spinel Lu2CdS4: calculated and measured properties

Volume
- calculated, PBE: 24.51 Å³/atom
- calculated, LDA: 22.9 Å³/atom
- calculated, PET-OMAD-S (machine-learned potential): 23.55 Å³/atom
- calculated, PBEsol: 23.47 Å³/atom
- calculated, PBEsol+D3(BJ): 22.97 Å³/atom
- calculated, r2SCAN+rVV10: 23.87 Å³/atom
- calculated, HSE06: 24.41 Å³/atom
- calculated, MACE-MPA-0 (machine-learned potential): 24.68 Å³/atom
- calculated, r2SCAN: 24.16 Å³/atom
- calculated, CHGNet 0.3.0 (machine-learned potential): 24.57 Å³/atom
- calculated, optB88-vdW: 24.56 Å³/atom
- calculated, PET-OMat-S+D3(BJ) (machine-learned potential): 23.73 Å³/atom
- experiment: 23.41 Å³/atom (diffraction)

Lattice constant a
- calculated, PBE: 11.11 Å
- calculated, PBEsol: 10.95 Å
- calculated, r2SCAN: 11.08 Å
- calculated, LDA: 10.87 Å
- experiment: 11.045 Å (spinel)
- experiment: 11 Å (spinel)
- experiment: 10.945 Å (diffraction)

Band gap
- calculated, r2SCAN+D3(BJ): 1.58 eV
- calculated, PBE: 1.13 eV
- calculated, r2SCAN: 1.56 eV
- calculated, vdW-DF-C09: 0.90 eV
- calculated, LDA: 0.80 eV
- calculated, G0W0 from r2SCAN, by G0W0, as the ionisation rates use it: 2.68 eV
- calculated, PBEsol+D3(BJ): 0.80 eV
- calculated, LAK: 2.02 eV
- calculated, DD-r2SCANH with spin-orbit coupling: 2.61 eV
- calculated, WC: 0.99 eV
- calculated, HSE06: 2.14 eV
- calculated, PBE+D3(BJ): 1.12 eV
- calculated, RPBE: 1.18 eV
- calculated, PW91: 0.94 eV
- experiment: 2.5 eV (powder, 300 K, optical)